First-principles data

Ba2FeWO6 (P4mm) / r2SCAN+U / calculated density 7.27 g/cc / decomposition energy ΔEd (compound minus competing phases) 53 meV/atom
RhPSe (No. 29) / DFT (PBE) / calculated density 7.04 g/cc / decomposition energy ΔEd (compound minus competing phases) -104 meV/atom / atomization energy per atom 4.61 eV/atom; vs measured: RhPSe (pyrite-type derivative): density = 7.26 g/cm³ (298 K, ordered, X-ray density)
VTlCl3 (No. 194) / r2SCANh / ΔHf -1.7 eV/atom
BiLi3S4 (No. 121) / hybrid DFT (HSE06) / calculated energy gap 2.1 eV
Hf2Ga (I4/mcm) / DFT (r2SCAN) / volume 20 Å³ per atom; vs measured: volume = 19.74 Å³/atom (diffraction)
MnLiSb (No. 93) / a study of an altermagnet's splitting in HSE06 (with r2SCAN+rVV10's k-mesh correction) (remark: from a coarse k-mesh) / mean altermagnetic spin-splitting energy calculated with the HSE06 hybrid functional 0.037 eV
Ra2CaI6 (P-62m) / r2SCAN+rVV10 / magnetic moment per atom 0.0 Bohr magnetons per atom
GaV (No. 123) / DFT (r2SCAN) / calculated density 6.98 g/cc / decomposition energy ΔEd (compound minus competing phases) -36 meV/atom / atomization energy per atom 4.06 eV/atom / density of states at the Fermi level 0.50 per eV per atom